Relaxed structures from a DFT study of As on O's site in Ga2O3 (C2/m)

They can include metastable forms and reference structures, such as a clean host or a free molecule. Learned potentials proposed many of the starting structures, and made any amorphous part.

A periodic cell (AsGa32O47, charge +7), relaxed in r2SCAN with forces of up to 0.24 eV/Å left:
80
Lattice="7.5168 1.5199 -5.6385 -6.1282 7.5993 -0.0024 4.7396 7.5993 5.6432" pbc="T T T"
O 3.441 5.958 -5.316
Ga 5.805 3.049 -4.846
Ga 5.306 6.057 -4.718
O 1.103 7.563 -4.156
O 7.435 2.99 -4.126
Ga 2.178 6.067 -3.954
Ga 2.21 9.007 -3.951
O 4.873 1.635 -3.517
Ga 3.54 2.981 -3.488
O 4.872 4.341 -3.51
O 4.913 7.566 -3.537
O 8.685 7.509 -2.265
O 2.83 6.158 -2.196
Ga 4.083 10.657 -2.155
O 2.44 3.056 -2.137
O 2.755 9.266 -2.136
O 2.698 12.002 -2.142
Ga 4.878 7.159 -1.81
Ga 5.398 4.5 -1.67
Ga -0.672 6.091 -1.659
Ga -0.741 9.011 -1.697
Ga 5.408 13.582 -1.59
O 6.35 6.046 -1.499
O 0.373 7.601 -1.456
O 0.193 10.563 -1.516
O 0.358 4.614 -1.409
Ga 8.629 9 -1.162
O 6.376 11.93 -1.198
Ga 2.169 1.505 -0.988
Ga 2.226 4.591 -0.975
Ga 8.261 6.097 -1.035
Ga 2.177 7.59 -0.915
Ga 1.838 10.626 -0.811
O 4.104 4.572 -0.352
O -2.048 6.04 -0.424
O -2.05 9.079 -0.422
O 4.045 7.661 -0.285
O 10.344 9.11 -0.345
O 4.356 10.69 -0.307
O 4.038 13.652 -0.306
O 8.148 7.702 0.25
As 6.069 10.91 0.242
O -4.069 7.549 0.317
O 7.842 10.623 0.319
O 1.944 12.179 0.33
O 2.09 3.046 0.388
O 2.046 6.063 0.383
O 1.994 9.148 0.397
Ga -2.176 7.545 0.929
Ga -2.149 10.639 0.976
Ga 3.958 15.181 1.017
Ga 3.907 6.048 1.14
Ga 3.826 9.091 1.145
O 5.825 9.329 1.066
Ga 3.701 12.287 1.191
O 5.814 6.185 1.308
O -0.303 7.534 1.302
O -0.259 10.646 1.26
O -0.347 4.46 1.383
O 5.768 12.141 1.418
Ga 0.632 6.009 1.612
Ga 6.804 7.719 1.562
Ga 0.791 3.067 1.679
Ga 0.562 9.082 1.702
Ga 0.564 12.228 1.664
O -2.358 9.067 2.115
O 3.521 10.672 2.184
O 3.451 13.798 2.25
O 3.649 4.479 2.26
O 3.576 7.6 2.263
O 1.153 12.145 3.384
O 1.042 15.275 3.353
O 1.06 9.037 3.476
Ga 4.164 10.674 3.905
Ga 4.229 7.536 3.965
O -1.076 13.56 4.332
O 5.013 9.131 4.373
Ga 0.894 10.663 4.499
Ga 0.831 13.691 4.507
O 2.748 10.576 5.221

A periodic cell (AsGa32O47, charge +6, atomic moments summing to 0.8 μB), relaxed in r2SCAN with forces of up to 0.18 eV/Å left:
80
Lattice="7.5168 1.5199 -5.6385 -6.1282 7.5993 -0.0024 4.7396 7.5993 5.6432" pbc="T T T"
O 3.46 5.985 -5.313
Ga 5.762 3.054 -4.842
Ga 5.313 6.062 -4.711
O 1.099 7.524 -4.175
O 7.41 2.975 -4.143
Ga 2.146 5.992 -3.989
Ga 2.184 8.982 -3.96
O 4.866 1.627 -3.494
Ga 3.51 2.977 -3.5
O 4.87 4.345 -3.49
O 4.937 7.572 -3.528
O 2.803 6.141 -2.218
O 8.644 7.551 -2.234
O 2.732 9.243 -2.156
Ga 4.048 10.653 -2.154
O 2.672 12.009 -2.159
O 2.466 3.055 -2.111
Ga 4.891 7.165 -1.805
Ga 5.404 4.492 -1.66
Ga -0.679 6.083 -1.676
Ga -0.743 9.02 -1.687
Ga 5.425 13.61 -1.606
O 6.348 6.043 -1.486
O 0.36 7.598 -1.46
O 0.211 10.562 -1.49
O 0.367 4.613 -1.433
O 6.43 12.051 -1.275
Ga 8.592 9.042 -1.108
Ga 2.174 1.501 -0.983
Ga 2.227 4.596 -0.975
Ga 8.264 6.111 -1.021
Ga 2.169 7.59 -0.933
Ga 1.864 10.632 -0.777
O -2.03 6.054 -0.412
O -2.043 9.09 -0.401
O 4.103 4.575 -0.348
O 4.038 7.653 -0.291
O 10.341 9.106 -0.336
O 4.206 10.701 -0.299
O 4.04 13.673 -0.334
As 6.109 10.763 0.05
O -4.067 7.554 0.333
O 8.136 7.695 0.285
O 7.98 10.61 0.306
O 1.951 12.199 0.335
O 2.084 3.043 0.392
O 2.033 6.067 0.376
O 1.981 9.129 0.4
Ga -2.172 7.555 0.941
Ga -2.152 10.653 0.994
Ga 3.943 15.172 1.02
Ga 3.9 6.057 1.138
Ga 3.784 12.243 1.132
Ga 3.826 9.1 1.158
O 5.795 9.297 1.218
O 5.804 6.171 1.332
O -0.303 7.548 1.314
O -0.258 10.662 1.284
O 5.819 12.03 1.288
O -0.338 4.471 1.385
Ga 0.638 6.023 1.631
Ga 6.773 7.716 1.594
Ga 0.772 3.053 1.671
Ga 0.568 9.094 1.716
Ga 0.6 12.236 1.678
O -2.377 9.076 2.128
O 3.485 10.675 2.195
O 3.497 13.748 2.22
O 3.606 4.504 2.25
O 3.548 7.595 2.264
O 1.196 12.176 3.393
O 1.089 15.268 3.375
O 1.095 9.056 3.473
Ga 4.165 10.675 3.893
Ga 4.205 7.551 3.965
O -1.065 13.594 4.317
O 5.02 9.133 4.362
Ga 0.898 10.688 4.494
Ga 0.839 13.699 4.526
O 2.768 10.598 5.227

A periodic cell (AsGa32O47, charge +4, atomic moments summing to 0.8 μB), relaxed in r2SCAN with forces of up to 0.25 eV/Å left:
80
Lattice="7.5168 1.5199 -5.6385 -6.1282 7.5993 -0.0024 4.7396 7.5993 5.6432" pbc="T T T"
O 3.446 6.047 -5.283
Ga 5.429 6.12 -4.72
Ga 5.353 3.114 -4.538
O 7.242 3.093 -4.234
O 1.104 7.63 -4.223
Ga 2.041 6.082 -4.086
Ga 2.102 9.159 -3.947
O 4.925 1.575 -3.471
O 4.981 7.583 -3.49
O 4.978 4.749 -3.262
O 2.573 3.058 -2.243
O 2.612 6.163 -2.249
Ga 4.441 6.49 -2.178
O 8.672 7.664 -2.208
O 2.592 9.091 -2.167
O 2.528 12.187 -2.19
Ga -0.765 6.066 -1.72
Ga -0.806 9.1 -1.695
Ga 5.303 10.653 -1.677
Ga 5.678 4.456 -1.502
O 0.328 4.617 -1.409
O 6.348 6.205 -1.409
O 0.196 7.592 -1.395
O 0.363 10.494 -1.356
O 6.393 12.106 -1.38
Ga 8.348 6.118 -1.059
Ga 8.683 9.17 -1.077
Ga 2.228 1.562 -1.011
Ga 2.206 4.557 -1.036
Ga 1.997 7.689 -1.003
Ga 2.241 10.642 -1.047
As 5.937 8.317 -0.761
O 4.306 7.621 -0.512
O 4.14 4.717 -0.436
O -2.038 6.095 -0.37
O 4.099 13.712 -0.366
O -2.044 9.171 -0.323
O 10.391 9.153 -0.339
O 4.055 10.639 -0.281
O 2.073 3.101 0.337
O 2.097 6.193 0.311
O 8.212 7.671 0.325
O 8.201 10.621 0.323
O 2.01 12.184 0.328
O -4.108 7.618 0.357
O 2.028 9.094 0.396
Ga -2.237 7.611 1.038
Ga 3.896 12.213 1.042
Ga 3.989 15.233 1.038
Ga 3.98 6.072 1.093
O 5.88 9.041 1.086
Ga -2.206 10.643 1.074
Ga 3.78 9.218 1.202
O -0.22 4.602 1.32
O 5.898 6.12 1.393
O -0.346 7.624 1.421
O -0.312 10.697 1.352
O 5.812 12.147 1.378
Ga 0.717 6.139 1.632
Ga 6.866 10.656 1.632
Ga 0.745 3.084 1.66
Ga 0.62 9.154 1.651
Ga 0.739 12.175 1.704
Ga 7.011 7.541 1.758
O 3.552 4.575 2.195
O 3.643 7.621 2.19
O -2.623 9.122 2.204
O 3.488 13.728 2.165
O 3.544 10.716 2.268
O 1.14 9.131 3.424
O 1.216 12.151 3.466
O 1.245 15.234 3.498
Ga 4.192 7.599 3.969
Ga 4.079 10.675 4.031
Ga -2.081 12.142 3.97
O 5.108 9.164 4.171
O -1.048 13.639 4.256
Ga 0.794 10.65 4.602
Ga 0.826 13.673 4.631
O 2.735 10.633 5.339

A periodic cell (AsGa64O95, charge +2, atomic moments summing to 0.7 μB), relaxed in r2SCAN with forces of up to 0.13 eV/Å left:
160
Lattice="0 -12.1589 0 10.8679 0 5.6456 -2.7772 -6.0795 11.2817" pbc="T T T"
O -0.249 -10.627 1.404
O -0.271 -7.586 1.391
O -0.246 -4.529 1.439
O -0.232 -1.532 1.438
Ga 0.748 -12.146 1.691
Ga 0.742 -9.099 1.666
Ga 0.732 -6.07 1.677
Ga 0.791 -3.036 1.672
O 3.453 -10.606 2.128
O 3.52 -1.526 2.094
O 3.552 -7.591 2.204
O 3.57 -4.554 2.205
O 1.212 -9.111 3.449
O 1.172 -12.149 3.493
O 1.212 -6.055 3.454
O 1.436 -2.934 3.461
Ga 3.342 -2.07 3.782
Ga 3.749 -10.491 3.905
Ga 4.03 -7.612 3.977
Ga 4.076 -4.672 3.978
O 4.998 -9.146 4.235
O 4.906 -3.044 4.217
O 5.072 -6.143 4.289
O -1.037 -4.527 4.255
Ga 7.292 -12.199 4.505
Ga 0.727 -10.594 4.621
Ga 6.944 -9.124 4.608
Ga 0.819 -7.582 4.604
Ga 6.978 -6.098 4.613
Ga 0.851 -4.56 4.634
Ga 6.915 -3.063 4.616
Ga 0.687 -13.622 4.697
As 4.946 -12.325 4.698
O 8.981 -12.172 5.303
O 2.573 -10.581 5.344
O 8.862 -9.116 5.302
O 2.704 -7.592 5.295
O 8.852 -6.077 5.302
O 2.724 -4.55 5.294
O 8.872 -3.072 5.308
O 2.606 -13.662 5.37
O 0.557 -12.136 6.038
O 6.853 -10.605 5.997
O 0.607 -9.079 6.01
O 6.788 -7.608 6.002
O 0.658 -6.062 6.005
O 6.772 -4.565 5.991
O 0.628 -3.032 5.996
O 6.888 -1.632 6.04
O 4.593 -12.176 6.585
Ga 2.397 -12.124 6.709
Ga 8.729 -10.615 6.711
Ga 2.517 -9.091 6.698
Ga 8.686 -7.597 6.698
Ga 2.539 -6.073 6.692
Ga 8.699 -4.558 6.691
Ga 2.535 -3.033 6.741
Ga 8.746 -1.569 6.722
O -1.711 -13.687 7.005
O -1.718 -10.613 7.02
O 4.453 -9.124 6.995
O -1.704 -7.578 7.024
O 4.44 -6.075 7.026
O -1.694 -4.558 7.007
O 4.457 -3.029 7.01
Ga -0.712 -15.2 7.317
Ga 5.555 -13.753 7.311
Ga -0.782 -12.147 7.348
Ga 5.533 -10.574 7.288
Ga -0.717 -9.097 7.318
Ga 5.444 -7.59 7.297
Ga -0.688 -6.07 7.298
Ga 5.448 -4.565 7.305
O 8.325 -12.166 7.82
O 2.186 -7.585 7.85
O 2.238 -13.636 7.857
O 2.238 -10.635 7.857
O 8.309 -9.109 7.857
O 8.326 -6.067 7.851
O 2.183 -4.552 7.854
O 8.315 -3.065 7.869
O -0.167 -15.18 9.065
O 5.91 -13.653 9.077
O -0.195 -12.157 9.077
O 5.9 -10.661 9.057
O -0.175 -9.128 9.068
O 5.916 -7.596 9.07
O -0.206 -6.07 9.069
O 5.915 -4.546 9.078
Ga 2.663 -13.665 9.644
Ga 8.734 -12.147 9.606
Ga 2.677 -10.627 9.635
Ga 8.764 -9.082 9.631
Ga 2.68 -7.581 9.61
Ga 8.806 -6.051 9.624
Ga 2.671 -4.552 9.621
Ga 8.752 -3.057 9.639
O 3.678 -12.15 9.845
O 3.654 -15.187 9.905
O 9.734 -13.678 9.893
O 9.732 -10.627 9.906
O 3.663 -9.106 9.903
O -2.439 -7.632 9.908
O 9.787 -7.58 9.912
O 3.655 -6.065 9.962
Ga -0.547 -16.7 10.223
Ga 5.55 -15.199 10.247
Ga -0.573 -13.672 10.234
Ga -0.569 -10.641 10.229
Ga 5.559 -9.107 10.233
Ga -0.541 -7.602 10.218
Ga 5.577 -6.073 10.23
Ga 5.554 -12.153 10.267
O 1.336 -16.714 10.924
O 7.424 -15.198 10.935
O 1.328 -13.663 10.931
O 7.43 -12.157 10.934
O 1.339 -10.648 10.921
O 7.425 -9.108 10.926
O 1.344 -7.583 10.908
O 7.457 -6.06 10.925
O -0.732 -15.171 11.608
O 5.373 -13.679 11.635
O -0.728 -12.151 11.633
O 5.379 -10.632 11.627
O -0.704 -9.138 11.609
O 5.383 -7.575 11.636
O -0.74 -6.076 11.614
O 5.379 -4.565 11.64
Ga 1.194 -9.142 12.245
Ga 1.149 -15.167 12.294
Ga 7.249 -13.679 12.344
Ga 1.147 -12.157 12.328
Ga 7.255 -10.626 12.338
Ga 7.263 -7.589 12.335
Ga 1.142 -6.057 12.28
Ga 7.263 -4.557 12.34
O 3.06 -12.16 12.646
O 3.067 -9.12 12.648
O 3.046 -15.201 12.666
O 3.009 -6.079 12.841
Ga 4.052 -16.71 12.941
Ga 4.058 -7.606 12.944
Ga 4.048 -13.682 12.959
Ga 4.057 -10.642 12.951
O 6.902 -15.199 13.493
O 6.897 -12.152 13.493
O 6.906 -9.112 13.49
O 6.91 -6.073 13.506
O 4.582 -16.707 14.707
O 4.537 -13.698 14.727
O 4.488 -10.643 14.733
O 4.628 -7.682 14.698
Ga 7.526 -6.08 15.236
Ga 7.393 -15.188 15.262
Ga 7.395 -12.158 15.263
Ga 7.393 -9.13 15.26
O 8.429 -16.685 15.54
O 8.398 -13.672 15.532
O 8.398 -10.646 15.548

A periodic cell (AsGa64O95, charge +4, atomic moments summing to 0.7 μB), relaxed in r2SCAN:
160
Lattice="0 -12.1589 0 10.8679 0 5.6456 -2.7772 -6.0795 11.2817" pbc="T T T"
O -0.235 -10.638 1.417
O -0.303 -7.632 1.444
O -0.301 -4.515 1.444
O -0.236 -1.513 1.431
Ga 0.777 -12.154 1.731
Ga 0.762 -9.116 1.698
Ga 0.674 -6.074 1.681
Ga 0.767 -3.033 1.699
O 3.573 -10.647 2.129
O 3.567 -1.516 2.125
O 3.544 -7.593 2.242
O 3.542 -4.567 2.243
O 1.223 -12.156 3.519
O 1.39 -9.213 3.473
O 1.173 -6.077 3.454
O 1.409 -2.934 3.476
Ga 3.468 -10.254 3.847
Ga 3.418 -1.952 3.832
Ga 4.055 -7.553 4.004
Ga 4.061 -4.619 4.004
O 4.938 -9.171 4.243
O 4.926 -2.991 4.239
O 5.075 -6.086 4.328
Ga 6.88 -9.097 4.579
Ga 0.836 -7.6 4.613
Ga 6.972 -6.08 4.638
Ga 0.836 -4.562 4.624
Ga 6.87 -3.061 4.58
Ga 0.702 -13.645 4.71
Ga 0.706 -10.66 4.702
As 5.885 -12.155 5.017
O 9.043 -12.155 5.235
O 8.764 -9.213 5.296
O 2.707 -7.601 5.31
O 8.827 -6.077 5.349
O 2.709 -4.554 5.308
O 8.76 -2.94 5.297
O 2.649 -13.651 5.393
O 2.649 -10.661 5.392
O 6.577 -10.736 5.984
O 0.613 -9.11 6.004
O 6.767 -7.636 6.009
O 0.65 -6.077 5.997
O 6.762 -4.518 6.009
O 0.612 -3.044 6.005
O 6.572 -1.417 5.98
O 0.589 -12.153 6.057
Ga 8.758 -10.637 6.689
Ga 8.649 -7.603 6.742
Ga 2.539 -6.078 6.697
Ga 8.648 -4.549 6.742
Ga 8.758 -1.517 6.69
Ga 2.488 -12.156 6.762
Ga 2.497 -9.101 6.751
Ga 2.498 -3.049 6.752
O -1.7 -13.689 7.024
O 4.479 -12.156 6.966
O -1.7 -10.621 7.02
O 4.415 -9.079 7.053
O -1.706 -7.568 7.079
O 4.44 -6.078 7.056
O -1.707 -4.579 7.072
O 4.413 -3.073 7.054
Ga -0.715 -15.205 7.342
Ga -0.715 -9.104 7.338
Ga 5.452 -7.583 7.338
Ga -0.653 -6.073 7.314
Ga 5.447 -4.57 7.34
Ga -0.756 -12.154 7.36
Ga 5.35 -13.734 7.458
Ga 5.348 -10.579 7.46
O 8.298 -12.157 7.769
O 8.257 -9.16 7.835
O 8.254 -2.993 7.836
O 2.2 -13.674 7.895
O 2.205 -10.636 7.894
O 2.136 -7.576 7.863
O 8.296 -6.075 7.899
O 2.137 -4.575 7.861
O -0.154 -15.154 9.084
O 5.962 -13.667 9.146
O -0.24 -12.153 9.106
O 5.961 -10.643 9.147
O -0.16 -9.153 9.083
O 5.96 -7.598 9.102
O -0.264 -6.075 9.108
O 5.959 -4.552 9.102
Ga 8.711 -12.159 9.586
Ga 8.737 -9.114 9.618
Ga 2.689 -7.591 9.603
Ga 2.687 -4.557 9.603
Ga 8.738 -3.042 9.619
Ga 2.653 -13.673 9.676
Ga 2.654 -10.634 9.676
Ga 8.811 -6.077 9.675
O -2.374 -16.593 9.945
O 3.673 -15.194 9.917
O 9.739 -13.671 9.867
O 3.676 -12.154 9.897
O 9.739 -10.645 9.86
O 3.674 -9.114 9.921
O 9.795 -7.628 9.906
O 3.673 -6.074 9.948
O 9.8 -4.526 9.901
O -2.379 -7.715 9.961
Ga -0.481 -16.663 10.244
Ga -0.482 -7.645 10.242
Ga 5.591 -6.075 10.237
Ga 5.574 -15.203 10.276
Ga -0.596 -13.659 10.252
Ga 5.555 -12.155 10.322
Ga -0.599 -10.648 10.253
Ga 5.575 -9.107 10.277
O 1.365 -16.712 10.926
O 1.305 -13.645 10.948
O 1.305 -10.668 10.947
O 1.365 -7.6 10.924
O 7.447 -15.205 10.959
O 7.447 -12.156 10.954
O 7.447 -9.106 10.96
O 7.472 -6.075 11.027
O -0.711 -15.174 11.649
O -0.711 -9.143 11.648
O 5.402 -7.573 11.649
O -0.733 -6.076 11.633
O 5.402 -4.581 11.65
O 5.392 -13.682 11.673
O -0.768 -12.157 11.66
O 5.393 -10.63 11.674
Ga 1.148 -15.137 12.291
Ga 1.151 -9.181 12.288
Ga 7.28 -7.62 12.346
Ga 1.153 -6.081 12.266
Ga 7.272 -13.672 12.36
Ga 1.123 -12.159 12.352
Ga 7.272 -10.638 12.361
Ga 7.277 -4.528 12.352
O 3.021 -15.126 12.627
O 3.021 -9.194 12.631
O 3.041 -12.16 12.683
O 3.03 -6.081 12.742
Ga 3.952 -16.657 12.797
Ga 3.954 -7.665 12.797
Ga 4.065 -13.652 12.975
Ga 4.065 -10.67 12.975
O 6.914 -15.199 13.512
O 6.899 -12.155 13.518
O 6.917 -9.107 13.51
O 6.83 -6.075 13.734
O 4.558 -16.572 14.556
O 4.558 -7.749 14.556
O 4.515 -13.676 14.751
O 4.513 -10.642 14.753
Ga 5.262 -6.081 14.917
Ga 7.352 -15.179 15.286
Ga 7.372 -12.155 15.291
Ga 7.349 -9.13 15.285
Ga 7.842 -6.075 15.383
O 8.353 -13.676 15.599
O 8.351 -10.632 15.598

A periodic cell (AsGa64O95, charge +7), relaxed in r2SCAN:
160
Lattice="0 -12.1589 0 10.8679 0 5.6456 -2.7772 -6.0795 11.2817" pbc="T T T"
O -0.31 -7.627 1.443
O -0.296 -4.519 1.43
O -0.056 -10.63 1.528
O -0.276 -1.494 1.488
Ga 0.844 -12.227 1.667
Ga 0.835 -9.026 1.663
Ga 0.689 -6.055 1.669
Ga 0.756 -3.036 1.686
O 3.749 -10.678 2.137
O 3.544 -1.502 2.142
O 3.563 -4.59 2.225
O 3.576 -7.706 2.263
O 1.218 -6.092 3.438
O 1.31 -11.987 3.511
Ga 2.661 -10.635 3.489
O 1.313 -9.268 3.503
O 1.424 -2.918 3.462
Ga 3.466 -2.063 3.823
Ga 4.03 -7.727 4.024
Ga 4.09 -4.734 3.981
O -1.011 -4.527 4.226
O 4.933 -3.093 4.242
O 5.063 -6.238 4.316
Ga 7.278 -12.272 4.476
O 5.041 -9.343 4.451
Ga 7.06 -9.087 4.495
Ga 0.835 -7.538 4.644
Ga 6.968 -6.078 4.58
Ga 0.877 -4.564 4.615
Ga 6.872 -3.073 4.576
Ga 0.762 -13.691 4.736
Ga 0.388 -10.617 4.831
O 2.657 -13.598 5.337
O 8.992 -12.129 5.291
O 3.003 -10.603 5.32
O 8.893 -9.164 5.254
O 2.694 -7.675 5.342
O 8.839 -6.083 5.288
O 2.737 -4.569 5.292
O 8.814 -3.009 5.29
As 4.708 -10.379 5.875
O 6.785 -1.387 5.907
O 0.601 -12.103 6.025
O 6.486 -10.634 5.986
O 0.576 -9.131 6.016
O 6.814 -7.693 5.992
O 0.67 -6.078 5.996
O 6.767 -4.543 5.977
O 0.667 -3.037 6.006
Ga 9.185 -10.61 6.448
Ga 8.681 -7.538 6.638
O 4.463 -11.963 6.681
Ga 2.57 -6.033 6.709
Ga 8.653 -4.536 6.691
Ga 2.561 -3.04 6.747
Ga 8.715 -1.57 6.655
Ga 2.45 -12.177 6.79
O -1.686 -10.639 6.923
Ga 2.337 -8.995 6.863
O -1.673 -13.69 6.96
O 4.396 -9.148 7.035
O -1.691 -7.565 6.981
O 4.472 -6.076 7.019
O -1.685 -4.553 7.016
O 4.472 -2.954 6.974
Ga 5.446 -13.574 7.229
Ga -0.684 -15.204 7.32
Ga 5.497 -7.563 7.319
Ga -0.671 -6.062 7.302
Ga 5.437 -4.511 7.296
Ga -0.782 -12.161 7.395
Ga -0.807 -9.1 7.387
O 8.255 -12.027 7.787
Ga 6.932 -10.67 7.822
O 2.164 -10.611 7.83
O 8.251 -9.295 7.789
O 8.313 -6.086 7.842
O 8.279 -2.994 7.84
O 2.211 -13.666 7.877
O 2.13 -7.496 7.909
O 2.202 -4.538 7.858
O 5.906 -13.571 8.995
O 5.955 -4.529 9.048
O -0.204 -15.18 9.085
O -0.183 -12.155 9.102
O 5.81 -10.624 9.149
O -0.178 -9.137 9.086
O 5.978 -7.634 9.066
O -0.251 -6.079 9.082
Ga 8.714 -12.227 9.643
Ga 2.644 -10.612 9.635
Ga 8.701 -9.033 9.639
Ga 8.83 -6.049 9.613
Ga 2.728 -4.542 9.616
Ga 8.794 -3.05 9.606
Ga 2.665 -13.67 9.666
Ga 2.69 -7.55 9.662
O 9.825 -13.658 9.824
O 9.608 -10.632 9.782
O 9.827 -7.618 9.83
O 3.69 -15.169 9.903
O 3.634 -12.133 9.865
O 3.643 -9.094 9.868
O 3.714 -6.06 9.905
O -2.452 -16.69 10.013
O -2.444 -7.638 9.96
Ga -0.503 -16.709 10.229
Ga 5.59 -15.168 10.18
Ga -0.529 -7.615 10.232
Ga 5.611 -6.051 10.209
Ga -0.543 -13.672 10.254
Ga 5.498 -12.162 10.294
Ga -0.568 -10.649 10.271
Ga 5.507 -9.08 10.301
O 1.379 -16.721 10.901
O 7.461 -15.163 10.889
O 7.412 -12.165 10.917
O 1.316 -10.659 10.938
O 7.416 -9.112 10.933
O 1.344 -7.608 10.925
O 7.487 -6.071 10.906
O 1.341 -13.677 10.963
O -0.66 -15.2 11.647
O 5.396 -13.677 11.598
O -0.722 -9.128 11.644
O 5.403 -7.581 11.622
O -0.671 -6.079 11.63
O 5.424 -4.556 11.617
O -0.736 -12.19 11.67
O 5.369 -10.633 11.658
Ga 1.243 -6.108 12.236
Ga 1.254 -15.198 12.269
Ga 7.272 -13.681 12.309
Ga 7.239 -10.632 12.345
Ga 1.172 -9.169 12.278
Ga 7.265 -7.581 12.33
Ga 7.287 -4.553 12.287
Ga 1.142 -12.194 12.363
O 3.048 -9.146 12.639
O 3.114 -15.217 12.714
O 3.042 -12.192 12.678
O 3.093 -6.104 12.694
Ga 4.097 -16.749 12.916
Ga 4.086 -13.681 12.913
Ga 4.026 -10.666 12.947
Ga 4.049 -7.643 12.889
O 6.901 -15.203 13.462
O 6.939 -12.169 13.48
O 6.947 -9.104 13.493
O 6.904 -6.061 13.493
O 4.561 -13.683 14.698
O 4.494 -10.65 14.722
O 4.509 -7.67 14.675
O 4.47 -16.787 14.765
Ga 7.496 -15.176 15.174
Ga 7.597 -6.087 15.169
Ga 7.407 -12.152 15.252
Ga 7.39 -9.131 15.271
O 8.409 -13.66 15.586
O 8.399 -10.641 15.557

A periodic cell (AsGa64O95, charge +6, atomic moments summing to 0.8 μB), relaxed in r2SCAN:
160
Lattice="0 -12.1589 0 10.8679 0 5.6456 -2.7772 -6.0795 11.2817" pbc="T T T"
O -0.323 -7.621 1.445
O -0.305 -4.518 1.434
O -0.097 -10.628 1.506
O -0.304 -1.499 1.485
Ga 0.803 -12.223 1.662
Ga 0.807 -9.032 1.66
Ga 0.679 -6.054 1.677
Ga 0.739 -3.03 1.696
O 3.718 -10.666 2.145
O 3.543 -1.49 2.146
O 3.557 -7.673 2.249
O 3.556 -4.573 2.23
O 1.2 -6.089 3.444
O 1.285 -12.01 3.497
Ga 2.624 -10.64 3.497
O 1.283 -9.264 3.488
O 1.402 -2.921 3.468
Ga 3.479 -2.013 3.836
Ga 4.044 -7.697 4.008
Ga 4.077 -4.704 3.988
O -1.023 -4.533 4.236
O 5.065 -6.196 4.298
O 4.923 -3.068 4.257
O 5.084 -9.222 4.384
Ga 7.226 -12.216 4.53
Ga 7.053 -9.054 4.488
Ga 0.832 -7.548 4.648
Ga 6.964 -6.057 4.588
Ga 0.866 -4.564 4.621
Ga 6.86 -3.046 4.597
Ga 0.754 -13.691 4.739
Ga 0.406 -10.619 4.872
O 2.645 -13.604 5.348
O 8.974 -12.132 5.3
O 2.849 -10.594 5.342
O 8.895 -9.14 5.26
O 2.694 -7.665 5.315
O 8.835 -6.068 5.299
O 2.726 -4.574 5.298
O 8.798 -3.001 5.297
As 4.741 -10.541 5.674
O 6.763 -1.399 5.942
O 0.584 -12.127 6.04
O 6.612 -10.66 5.963
O 0.578 -9.115 6.024
O 6.817 -7.673 5.992
O 0.662 -6.085 6.002
O 6.759 -4.54 5.988
O 0.652 -3.046 6.011
Ga 9.122 -10.604 6.454
Ga 8.666 -7.537 6.648
Ga 2.565 -6.068 6.704
Ga 8.646 -4.537 6.7
Ga 8.674 -1.566 6.67
Ga 2.454 -12.183 6.826
O 4.425 -12.016 6.837
Ga 2.42 -9.061 6.805
Ga 2.545 -3.061 6.755
O -1.69 -10.632 6.942
O 4.448 -9.283 6.91
O -1.689 -13.695 6.975
O -1.699 -7.57 6.992
O 4.468 -6.123 7.008
O -1.698 -4.56 7.016
O 4.452 -2.998 6.995
Ga -0.7 -15.21 7.323
Ga 5.402 -13.6 7.259
Ga 5.453 -7.658 7.281
Ga -0.682 -6.066 7.305
Ga 5.423 -4.554 7.299
Ga -0.793 -12.165 7.402
Ga -0.787 -9.096 7.388
O 8.232 -12.031 7.811
Ga 6.875 -10.674 7.806
O 8.226 -9.295 7.808
O 2.17 -13.696 7.889
O 2.109 -10.623 7.853
O 2.17 -7.562 7.876
O 8.31 -6.084 7.851
O 2.189 -4.571 7.858
O 8.271 -3.004 7.853
O 5.904 -13.605 9.022
O 5.927 -7.665 9.046
O -0.219 -15.182 9.088
O -0.202 -12.152 9.112
O -0.197 -9.13 9.1
O -0.246 -6.081 9.083
O 5.936 -4.552 9.053
O 5.826 -10.64 9.189
Ga 2.63 -10.631 9.635
Ga 8.702 -9.048 9.646
Ga 2.672 -7.577 9.644
Ga 8.824 -6.055 9.619
Ga 2.706 -4.56 9.619
Ga 8.783 -3.054 9.618
Ga 2.655 -13.687 9.669
Ga 8.706 -12.222 9.652
O 9.809 -13.662 9.837
O 9.621 -10.638 9.806
O 9.818 -7.622 9.839
O 3.674 -15.189 9.905
O 3.623 -12.15 9.871
O 3.631 -9.116 9.872
O 3.687 -6.08 9.908
Ga -0.522 -16.709 10.231
Ga 5.577 -15.186 10.188
Ga -0.547 -7.61 10.24
Ga 5.59 -6.076 10.197
Ga -0.554 -13.669 10.261
Ga 5.488 -12.18 10.304
Ga -0.582 -10.641 10.278
Ga 5.494 -9.092 10.309
O 1.359 -16.716 10.908
O 7.45 -15.178 10.901
O 7.411 -12.172 10.938
O 1.303 -10.653 10.946
O 7.412 -9.11 10.942
O 1.333 -7.603 10.925
O 7.469 -6.086 10.901
O 1.327 -13.674 10.963
O -0.68 -15.198 11.649
O 5.384 -13.683 11.612
O 5.388 -7.586 11.628
O -0.693 -6.079 11.635
O 5.409 -4.564 11.616
O -0.751 -12.18 11.672
O 5.361 -10.64 11.673
O -0.735 -9.119 11.656
Ga 1.227 -6.095 12.239
Ga 1.235 -15.184 12.282
Ga 7.258 -13.683 12.322
Ga 1.164 -9.158 12.283
Ga 7.259 -7.586 12.331
Ga 7.27 -4.56 12.289
Ga 1.13 -12.18 12.367
Ga 7.234 -10.632 12.352
O 3.043 -9.125 12.65
O 3.1 -15.2 12.704
O 3.034 -12.172 12.676
O 3.078 -6.084 12.692
Ga 4.087 -16.731 12.924
Ga 4.069 -13.664 12.924
Ga 4.042 -7.618 12.913
Ga 4.019 -10.647 12.962
O 6.895 -15.208 13.468
O 6.935 -12.165 13.491
O 6.924 -9.102 13.5
O 6.896 -6.066 13.489
O 4.59 -13.643 14.693
O 4.49 -10.619 14.734
O 4.467 -7.618 14.709
O 4.498 -16.757 14.751
Ga 7.484 -15.172 15.183
Ga 7.559 -6.084 15.178
Ga 7.396 -12.146 15.264
Ga 7.371 -9.122 15.278
O 8.405 -16.693 15.643
O 8.401 -13.655 15.589
O 8.384 -10.63 15.565
O 8.407 -7.629 15.605
